crystal; space group; case; expt.; method; remark; result
trigonal Li2CrO2F; P-3m1, #164; neutral interstitial O, periodic cell with 24 atoms; -; WC; not the ground state; "cell spin magnetic moment 12 μ_B; maximum local spin moment 2.305 μ_B"
orthorhombic WCrB; Pnma, #62; -; -; DFT (r2SCAN); -; "lattice parameter a 5.892 angstrom; unit cell dimension b 3.055 angstrom; lattice parameter c 7.114 angstrom; ρ 12.79 g/cm3; nearest-neighbor distance averaged over all atoms 2.211 angstrom; min. internuclear distance 2.156 angstrom"
rhombohedral Ti3Ru4Zn; R-3m, #166; -; -; DFT (r2SCAN); -; theoretical Eg 0.0 eV
tetragonal TiPt5P; P4/mmm, #123; S substituting for P, 1 of 4 replaced; -; r²SCAN+SOC; -; D(E) averaged from about 0.4 eV below to about 0.4 eV above EF 0.591 states/eV per atom
SrMg2Bi2; C2/m; (110) surface, 9.0 Å film; -; HISS; -; theoretical Eg 1.4 eV
(100)-oriented tetragonal Ti6RhCu surface; I4/mmm, #139; 10.6 Å slab; -; DFT-PBEsol; -; D(E) averaged from about 0.2 eV below to about 0.2 eV above EF 1.277 states/eV per atom
tetragonal Zr2FePt9; P4/mmm, #123; W substituting for Zr, 1 of 4 replaced; -; TM; not the ground state; "D(E) averaged from about 0.4 eV below to about 0.4 eV above EF 0.624 states/eV per atom; spin polarization near the Fermi level -40.60 %; cell spin magnetic moment 9.201 μ_B; maximum local spin moment 3.402 μ_B"
triclinic NaLi3H12Si8O24; P1, #1; -; -; DFT (r2SCAN); -; average electron effective mass 0.51 m₀
trigonal Cd3Zn3Se2Te4; P3m1, #156; Hg substituting for Cd (site 1 of 3), 1 of 12 replaced; -; optB88-vdW; doubtful: it includes the strain energy of another functional's geometry; ΔE_sub 0.8 eV
triclinic Cd4Hg4TeS7; P1, #1; -; -; Stillinger-Weber (force field); -; incompressibility 61 GPa
trigonal InAlSbAs; P3m1, #156; -; -; HISS; -; theoretical Eg 0.9 eV
rhombohedral Ga3Al4P4As3; R3m, #160; Te substituting for P (site 2 of 4), 1 of 12 replaced; -; DFT (r2SCAN); -; "lattice parameter a 3.961 angstrom; lattice parameter c 67.39 angstrom; ⟨dNN⟩ (dopant site, 4-fold coordination) 2.687 angstrom; relative change in mean atomic volume 1.825 %"
triclinic Mn2V2O7; P-1, #2; -; Mn2V2O7 (alpha, triclinic, P-1): ordered moment = 5.19 μB (single crystal, for Mn, 4 K, single-crystal neutron diffraction refinement); MS-PBEl; -; maximum local spin moment 4.365 μ_B
orthorhombic V2Ga3Si; Fdd2, #43; -; -; DFT-PBEsol; -; formation energy from the elements -0.1 eV/atom
monoclinic Mg2Zn4SeS4Te; Cm, #8; -; -; DFT-PBEsol; -; volume 22 Å³ per atom
cubic Rb2ScAgF6; Fm-3m, #225; neutral Ag-on-Rb antisite defect, periodic cell with 30 atoms; -; r²SCAN0; doubtful: the cell's symmetry or starting geometry may have kept it from a lower structure; "theoretical largest energy gap near the Fermi level 4.445 eV; theoretical occupied-unoccupied gap 4.445 eV"
(100)-oriented tetragonal BeZnGe2As4 surface; I-42m, #121; 5.5 Å slab; -; DFT (r2SCAN); -; work function Φ 4.7 eV
tetragonal AgCuHgGeSe4; I-4, #82; neutral Ge vacancy, 32-atom cell, μi = μi(pure element); -; r²SCAN+D3(BJ)-ATM; -; ΔEf 2.7 eV
NiMoO4; Cmcm; (110) surface, 9.4 Å film; -; optB88-vdW; doubtful: the run may have ended in a false, metastable or unconverged electronic or spin state; total magnetic moment per atom 0.5 μB per atom
tetragonal ScHf4Zn5; P4/mmm, #123; Ti substituting for Sc, 1 of 4 replaced; -; DFT (r2SCAN); -; "D(E) averaged from about 0.4 eV below to about 0.4 eV above EF 0.503 states/eV per atom; spin polarization near the Fermi level -1.25 %; cell spin magnetic moment 0.699 μ_B; maximum local spin moment 0.940 μ_B"
Ba2ScBiO2Te3; Cm; -; -; TPSS; -; theoretical Eg 1.8 eV
orthorhombic MgZnSiO4; Pmc21, #26; neutral Si vacancy, periodic cell with 28 atoms; -; DFT (r2SCAN); -; "cell spin magnetic moment 4 μ_B; maximum local spin moment 0.691 μ_B"
(001)-oriented orthorhombic K2Pd3Te4 surface; Fmmm, #69; 20.2 Å slab; -; hybrid DFT (HSE06); -; IP 3.9 eV
tetragonal TiNi2Al5; I4/mmm, #139; neutral Al vacancy (13-fold site), 32-atom cell, μi = μi(pure element); -; DFT-PBEsol; -; ΔEf 2.6 eV
Zr3Ni4Sb2As2; Fmm2; neutral Li interstitial, 33-atom cell, from the pure elements; -; MACE-MPA-0 (machine-learned potential); -; ΔEf -1.4 eV
zinc-blende BP; F-43m, #216; Cd substituting for B, 1 of 27 replaced; -; DFT (r2SCAN); -; "lattice parameter a 4.587 angstrom; ⟨dNN⟩ (dopant site, 4-fold coordination) 2.302 angstrom; relative change in mean atomic volume 3.347 %"
monoclinic Cr2Ga2Se5S; Cm, #8; -; -; optB88-vdW; -; maximum local spin moment 2.954 μ_B
(100)-oriented tetragonal WPtCu surface; P4/nmm, #129; 5.5 Å slab; -; BEEF-vdW; doubtful: it includes the strain energy of another functional's geometry; specific surface energy 2.2 J m⁻²
(100)-oriented tetragonal NaBeP surface; P4/nmm, #129; 9.4 Å slab; -; hybrid DFT (HSE06); -; IP 4.0 eV
(110)-oriented tetragonal Y3ScAg2 surface; P4/mmm, #123; 10.0 Å slab; -; mBEEF; -; D(E) averaged from about 0.2 eV below to about 0.2 eV above EF 1.034 states/eV per atom
Na2Li2SrP2; R-3m; neutral Na-on-Li antisite, 49-atom cell; -; DFT (r2SCAN); -; "average nearest-neighbor outward relaxation at the defect site 0.131 angstrom; maximum host-atom displacement Δr_max 0.131 angstrom"
tetragonal Mo4Al3; I4/mmm, #139; neutral Mo vacancy (next to 6 Al and 8 Mo), Al-rich limit, 35-atom supercell; -; hybrid DFT (HSE06); doubtful: it includes the strain energy of another functional's geometry; ΔEf 3.0 eV